rock salt BaS (Fm-3m, cubic), ε_biax = +1% in the (001) plane by GGA-PBEsol => ρ_calc 4.297 g/cc, avg. NN distance r_NN 3.171 Å, d_min(S–first shell) 3.171 Å, maximum first-shell bond length around sulfur 3.213 Å, lattice strain Δd/d_0 of the (001) planes -0.313 % [experimental value: unstrained BaS (Fm-3m): density = 4.25 g/cm³ (given as specific gravity)]
NiZnTi2O6 (R3, rhombohedral), -2% [1-100] uniaxial strain by GGA-PBEsol => computed bandgap energy 1.10 eV
In2Ga3N5 (C2) by PET-MAD-S 1.6+D3(BJ) (machine-learned potential) => Hill-averaged shear modulus G_H 83.05 GPa, VRH-averaged elastic modulus E 214.3 GPa, Poisson's ratio (Hill) 0.290, estimated Vickers hardness (empirical correlation) 12.54 GPa, longitudinal wave velocity of the polycrystalline aggregate 6.524 km/s, S-wave velocity of the polycrystalline material 3.546 km/s
V3PdZn8 (P4/mmm, tetragonal) by MACE-MPA-0 (machine-learned potential) (remark: not the ground state) => Hill-averaged shear modulus G_H 55.87 GPa, VRH-averaged elastic modulus E 145.4 GPa, elastic stiffness coefficient c11 163.3 GPa, elastic stiffness coefficient c12 104.5 GPa, elastic stiffness coefficient c13 100.7 GPa, elastic stiffness coefficient c33 161.8 GPa
cubic BaSnO3, initialized in Pm-3m symmetry by MACE-MPA-0+D3(BJ) (machine-learned potential) => mean atomic volume 14.4 A^3/atom [experimental value: volume = 13.87 Å³/atom (diffraction)]
GdCo4As2 (P4_2/mnm, tetragonal) by PBE+U => ΔH_f -0.47 eV atom⁻¹
BiInSe3, sheet by GGA-PBE (remark: doubtful) => ionization potential (IP) 6.11 eV
ordered Si0.5Sn0.5 (P6_3mc, hexagonal) by SCAN (remark: doubtful: it includes the strain energy of another functional's geometry) => ΔH_f 0.21 eV atom⁻¹
ordered In0.5Ga0.5As (R-3m, rhombohedral) by LDA => mean atomic volume 20.2 A^3/atom
LiCu3Al4O8 (C2, monoclinic), ε_biax = -1.5% in the (010) plane by GGA-PBEsol => maximum first-shell bond length around copper 1.916 Å, lattice strain Δd/d_0 of the (010) planes 1.787 %
ordered ZnSe0.5Te0.5 (R3m, rhombohedral), ε_biax = +1.5% in the (0001) plane by GGA-PBEsol => lattice strain Δd/d_0 of the (0001) planes -0.932 %
ZrSeTe (P63mc) by rev-vdW-DF2 => mean atomic volume 28.6 A^3/atom
matlockite (PbFCl), under 4 GPa by AM05 => harmonic average of the effective mass of holes over crystal directions 0.830 m_0
In2Ga4AlAs7 (Imm2) by GGA-PBE (remark: doubtful: it includes the strain energy of another functional's geometry) => ΔH_f -0.30 eV atom⁻¹
Ti2N2O (Cmc2_1, orthorhombic), -2% [001] uniaxial strain by SevenNet-0 (machine-learned potential) => E(ε) − E(0) 1.141 meV atom⁻¹, axial stress under uniaxial loading (tensile positive) -1.060 GPa
K3Bi (Fm-3m, cubic), under 2 GPa by r²SCAN => mean atomic volume 35.1 A^3/atom [experimental value: K3Bi (P63/mmc) at ambient pressure: volume = 45.17 Å³/atom (diffraction)]
ordered Sn0.5Ge1.5SiN4 (Pm, monoclinic) by LDA => ΔH_f -0.58 eV atom⁻¹
TlBiI4 (Cmmm, orthorhombic) by revPBE+D3(BJ) => ΔH_f -0.77 eV atom⁻¹
CuInSn (I4mm) by PET-OMat-S (machine-learned potential) => elastic stiffness coefficient c11 83.53 GPa, elastic stiffness coefficient c12 39.23 GPa, elastic stiffness coefficient c13 33.03 GPa, elastic stiffness coefficient c33 74.51 GPa, elastic stiffness coefficient c44 -4.80 GPa
ordered BaHf0.5Zr0.5O3 (P4/mmm, tetragonal), -1.5% [110] uniaxial strain by GGA-PBEsol (remark: without LO-TO splitting) => highest-frequency Γ mode without LO–TO splitting 727 cm-1
Ba3Fe2O5 (Immm) by r²SCAN => magnetic moment per atom 0.00 μ_B/atom
Ag2PNS4 (Cm, monoclinic) by LDA => mean atomic volume 17.7 A^3/atom
ScGe2SbSe5 (P3m1, trigonal), -2.25% (0001) biaxial strain, out-of-plane dimension fixed by r²SCANh => computed bandgap energy 0.77 eV
Mn3RhN (Pm-3m), at 6 GPa by PBE+rVV10L => mean atomic volume 10.3 A^3/atom
MgZn2Se3 (Imm2) by GGA-PBEsol => mean atomic volume 23.6 A^3/atom
tetragonal perovskite BaTiO3 by rigid-ion Morse (force field) (remark: doubtful) => mean atomic volume 12.8 A^3/atom [experimental value: volume = 12.85 Å³/atom (diffraction)]
AgCu3Au2Sn2 (Amm2, orthorhombic) by LDA => near-Fermi-level density of states (DOS, window half-width ≈ 0.2 eV) 0.273 states/eV per atom
Fe3Co2Mn (P-3m1, trigonal), ε_biax = +1% in the (10-10) plane by PET-OMat-S (machine-learned potential) => mean atomic volume 11.3 A^3/atom
ordered In0.25Ga0.75P (R3m, rhombohedral) by PET-OMAD-S (machine-learned potential) => ΔH_f -0.33 eV atom⁻¹
In2AlP2As (P3m1, trigonal) by GGA-PBE (remark: without LO-TO splitting) => highest-frequency Γ mode without LO–TO splitting 409 cm-1
PbO, two-dimensional structure by GLLB-SC (remark: doubtful) => harmonic average of the effective mass of holes over crystal directions 3.507 m_0
Cs2AgSbCl6 double perovskite (Fm-3m, cubic), ε_biax = +3% in the (001) plane by GGA-PBEsol => mean atomic volume 30.6 A^3/atom [experimental value: unstrained Cs2AgSbCl6 (Fm-3m): volume = 30.32 Å³/atom (213 K, diffraction)]